1. ZrTi$_3$Ta$_4$Ge$_4$ (Amm2): SOGGA11 average volume per atom 18.2 Å^3/atom
2. Ta$_2$W$_2$S$_7$Te (P3m1), neutral S vacancy (site 5 of 7), 36-atom cell: r2SCAN+D3(BJ)+SOC N(E) within ~0.4 eV of E$_F$ 0.288 states/eV per atom
3. Y$_3$Zn$_2$Ga, (110) surface slab, about 8 Å thick: DFT-PBEsol a-axis length 4.971 Å, length of lattice vector b 10.63 Å, mean nearest-neighbour distance 2.988 Å, out-of-plane distance between the outermost atoms 4.951 Å
4. MgRh$_3$In$_2$ (P4/mmm), Pb dopant on an In site, 1 in 8: DFT-PBEsol substitutional energy 1.11 eV
5. CaAg$_2$Zn$_2$ (I4/mmm), Au dopant on an Ag site, 1 in 10: rMS-RPBEl N(E) within ~0.4 eV of E$_F$ 0.415 states/eV per atom
6. In3Ga6As8Te (Cm), close pair: DFT-PBEsol (remark: doubtful) pair interaction energy E$_{int}$ (negative values indicate attraction) 0.320 eV
7. NH$_4$At (P-43m): r2SCAN+D3(BJ) direction-averaged hole mass m$_h$ (harmonic mean) 0.753 mₑ
8. YAsSe (Pnma), (010) surface, 3.9 Å film: HSE12s (remark: doubtful: it includes the strain energy of another functional's geometry) surface energy 0.54 J m⁻²
9. La3Al2Sn2 (Immm), (100) surface, 11.0 Å film: DFT-r2SCAN mean nearest-neighbour distance 2.952 Å, slab thickness between the outermost nuclei 9.085 Å, shortest nearest-neighbor distance 2.549 Å
10. MgZn$_5$Te$_6$ (P3m1), Al dopant on a Zn site (site 2 of 5), 1 in 15: TASK (remark: doubtful: the moment doesn't fit the electron count, so bands are partly filled on this k-mesh) total spin magnetic moment of the cell 0.553 Bohr magnetons, largest local magnetic moment (spin contribution) 0.068 Bohr magnetons
11. AlSiSe (C2/m): r2SCAN+rVV10 B$_0$ 39 GPa
12. tetragonal zirconium trialuminide: DFT-PBEsol average volume per atom 17.1 Å^3/atom [experimental value: volume 17.26 Å³/atom (diffraction)]